Calculated properties

Nb3Be2B2 (space group Immm) was studied in r2SCAN meta-GGA, where its E_f equals -0.61 eV per atom.

ZrSnO4 (space group Cmmm, No. 65) (gap: HSE06, wavelength: 589, thickness: 500) was studied in r2SCAN meta-GGA, where its calculated EP at the smallest direct gap equals 0.00 eV.

RbZn4(BO3)3 (space group P2/c, No. 13) was studied in r2SCAN meta-GGA, where its bulk elastic modulus equals 62 GPa.

Within r2SCAN+rVV10, LuCuO2 (space group R-3m, No. 166) is found to have an atomic volume of 14.3 Å³/atom.

Within r2SCAN meta-GGA, LuAg (space group Pm-3m) is found to have a magnetization M of 0.00 μ_B/atom.

Within r2SCAN meta-GGA, Sc4C3 (space group I-43d, No. 220) is found to have a calculated density of 3.84 g/cm3 and an atomization energy per atom of 6.21 eV per atom.

Within r2SCAN meta-GGA, quartz-type GaPO4(01-12) is found to have an electron affinity at the semilocal level of 3.04 eV and a semilocal ionization energy of 8.40 eV.

Within DFT-LDA, MgTa2N3(21-30) (space group P63/mcm, No. 193) is found to have a surface energy of 2.88 J/m2.

GeSiSe3(1 0 0) (space group P21/c, No. 14) was studied in HSE06, as a correction to r2SCAN+rVV10, where its HSE06 ionization potential of the most stable surface equals 5.82 eV and its electron affinity (EA) from the HSE06 hybrid functional equals 3.68 eV.

Mn4C(1 0 0) (space group Pm-3m, No. 221) was studied in r2SCAN meta-GGA (remark: on the Mn side of (100), next to Mn), where its ΔE‡_diss from CH4(g) (r²SCAN) equals 0.909 eV, its CH4 dissociated-state energy with the fragments next to each other (r2SCAN meta-GGA) equals -0.36 eV and its r2SCAN saddle-point energy for CH4 dissociation equals 0.91 eV.

Experimentally, CrBr3 (R-3) has an optical gap of 1.48 eV (1.6 K, photoluminescence). Within HSE06 hybrid DFT, rhombohedral CrBr3 is found to have a calculated min. direct gap of 3.12 eV.

Within r2SCAN meta-GGA, Co7NiSi16(1 1 0) (space group Fm-3m, No. 225) (no spin) is found to have a surface energy of 1.92 J/m2.